First-principles data

With GGA-PBE, we obtain for Mn (Fm-3m) a DOS within ~0.2 eV of EF of 1.426 states/eV per atom and a mean Fermi speed of 4.154 10⁵ m/s.

Calculations on TiSn2Se6 (R-3) (-1% equibiaxial strain in (0001)) with PBE+D3(BJ) yield a DOS within ~0.2 eV of EF of 0.410 states/eV per atom, an energy relative to the unstrained structure of 1.343 meV per atom and an average in-plane stress (σxx + σyy)/2 (tensile > 0) of -0.978 GPa.

Calculations on CoAgZn2 (P4/mmm) (+1% biaxial strain in the (001) plane) with WC (remark: doubtful) yield a DOS within ~0.2 eV of EF of 0.479 states/eV per atom.

Calculations on hexagonal FeGe (P6/mmm) with r²SCAN yield a DOS within ~0.2 eV of EF of 0.554 states/eV per atom, a degree of spin polarisation around EF of -7.00 % and a max. atomic spin moment ms of 2.132 μ_B. As measured, FeGe (P6/mmm) has an ordered moment of 1.5 μB (B35-type hexagonal kagome (CoSn type), single crystal, for Fe, neutron scattering).